DFT results

| crystal | space group | system | expt. | functional | remark | result |
|---|---|---|---|---|---|---|
| Si2GeO6 | C222 | - | - | SevenNet-l3i5 (machine-learned potential) | - | mean atomic volume 14.9 Å³/atom |
| SrHf5 | P2/m | +2.25% uniaxial strain along [010] | - | rSCAN | - | density of states within about 0.2 eV of the Fermi energy 1.144 states/eV per atom |
| Fe2Pt2Ni3 | I4/mmm | - | - | r2SCAN | - | magnetization M 1.27 μ_B/atom |
| Pb2AlNbO6 | P4/mmm | (001)-plane biaxial strain: +2%, cell clamped out of plane | - | mBJ | - | theoretical E_gap 1.39 eV |
| Mg4IBr7 | Cm | - | - | PET-OMAD-S (machine-learned potential) | - | G_Hill 17.73 GPa; polycrystalline Young's modulus (Hill) 43.93 GPa; ν_VRH 0.239; polycrystalline longitudinal elastic wave velocity vl 3.570 km s⁻¹; shear sound speed (polycrystalline) 2.091 km s⁻¹; Debye characteristic temperature from elastic data 230.9 K |
| NbMoN2 | P-3m1 | uniaxial strain ε = -3% along [0001] | - | PW91 | - | density of states within about 0.2 eV of the Fermi energy 0.383 states/eV per atom |
| MgCd2CoO4 | Cm | uniaxial strain ε = -3% along [001] | - | HSEsol | - | magnetization M 0.00 μ_B/atom |
| beta-silicon nitride | - | - | volume = 10.40 Å³/atom (295 K, diffraction) | PBE+D3 | - | mean atomic volume 10.5 Å³/atom |
| GeSb2Se2Te2 | - | two-dimensional structure, uniaxial strain of +1.5% parallel to the shortest primitive vector | - | HSE06@PBE | - | theoretical E_gap 0.78 eV |
| ordered GaTe0.25Se0.75 | P3m1 | at 3 gigapascals | - | HSE06@PBE | - | theoretical E_gap 0.92 eV |
| Sc2GaAlN4 | Imm2 | +1.5% uniaxial strain along [010] | - | PBEsol | - | mean atomic volume 10.3 Å³/atom |
| ordered Zr0.25Hf0.75Si | Cmc2_1 | Cmc21-ordered, unlike-pair fraction 40% | - | PBEsol | - | density of states within about 0.4 eV of the Fermi energy 0.276 states/eV per atom |
| VSnS4 | P3m1 | (0001) plane strained biaxially by +0.5% | - | PBE+D3(BJ) | - | mean atomic volume 19.9 Å³/atom |
| La3TiAl2O9 | P4/mmm | - | - | SevenNet-l3i5 (machine-learned potential) | without LO-TO splitting | highest-frequency Γ mode without LO–TO splitting 687 cm⁻¹ |
| ZnIn2SiO6 | I4/m | - | - | MACE-MPA-0 (machine-learned potential) | without LO-TO splitting | highest-frequency Γ mode without LO–TO splitting 867 cm⁻¹ |
| HfSnS2Se2 | - | two-dimensional structure | - | PBE | - | lattice constant a 3.717 Å; unit cell dimension b 6.607 Å; avg. NN distance rNN 2.590 Å; thickness t measured between outermost atomic centres 3.091 Å; d_min(S–first shell) 2.507 Å; distance from S to its farthest first-shell neighbor 2.804 Å |